Within r²SCAN, B2 InY is found to have a density ρ of 6.39 g/cm^3, an E_compound − E_competing phases of 17 meV per atom, an E_coh of 3.86 eV/atom and a DOS(EF) of 0.46 per eV per atom.

Within r²SCAN, NiZnF6 (R-3) is found to have a heat of formation of -2.05 eV/atom.

CuIr2Y2(1 0 1) surface (Immm) was studied in r²SCAN, where its vacuum work function equals 2.99 eV.

TaIrZn (Cmcm) was studied in r²SCAN, where its shear modulus of elasticity equals 81 GPa and its modulus of elasticity in tension equals 217 GPa.

Within r²SCAN, Bi2Te2O7 (C2/m) is found to have a shear modulus of elasticity of 21 GPa and a modulus of elasticity in tension of 52 GPa.

ZnPt4La2Si3 (P-4m2) was studied in r²SCAN, where its heat of formation equals -1.13 eV/atom.

Al3Y5C4 (P4/mbm) was studied in r²SCAN, where its γ (most stable face and termination, C-rich limit) equals 1.13 J m-2 and its work function Φ for the most stable facet and termination at the C-rich limit equals 3.07 eV.

Nb2ZnBa3O9 (P-3m1) was studied in r²SCAN, where its atomic volume equals 13.8 A^3/atom.

Sn8Cd3Be4ReP16 (I-4) was studied in r²SCAN, where its atomic volume equals 22.2 A^3/atom.

Ag18Cu54F (P4mm) (without spin polarization) was studied in r²SCAN, where its density ρ equals 9.44 g/cm^3, its E_coh equals 3.56 eV/atom and its DOS(EF) equals 0.286 per eV per atom.

Mg2BaLi2Ge2 (R-3m) was studied in r2SCAN+rVV10, where its density ρ equals 3.63 g/cm^3, its E_compound − E_competing phases equals -6 meV per atom, its E_coh equals 2.97 eV/atom and its DOS(EF) equals 0.06 per eV per atom.

PtLa4O8(1 1 0) surface (C2/m) was studied in HSE06, as a correction to r2SCAN+U+rVV10 (remark: the crystal distorts in a learned potential), where its IP (HSE06) equals 4.08 eV and its depth of the HSE06 conduction band minimum below the vacuum level equals 0.49 eV.

Within r²SCAN, Ba5Si2N6 (P212121) is found to have a density ρ of 5.60 g/cm^3, an E_compound − E_competing phases of 1 meV per atom and an E_coh of 4.80 eV/atom.

Within r2SCANh, GaNdSb2 (I-42d) is found to have a heat of formation of -0.81 eV/atom.

In experiments on MgCa2Si2O7 (P-421m), the optical gap is 7.0 eV (roughly, between 10 K and room temperature, from the excitation spectra of Eu²⁺). åkermanite (MgCa2Si2O7) was studied in DD-r2SCANH, where its computed band gap equals 8.37 eV.

Within r2SCAN+rVV10, a neutral vacancy on the Ga sublattice (V_Ga) in defect chalcopyrite Ga2CdTe4 is found to have a vacancy-induced change in total magnetic moment of 1 Bohr magnetons.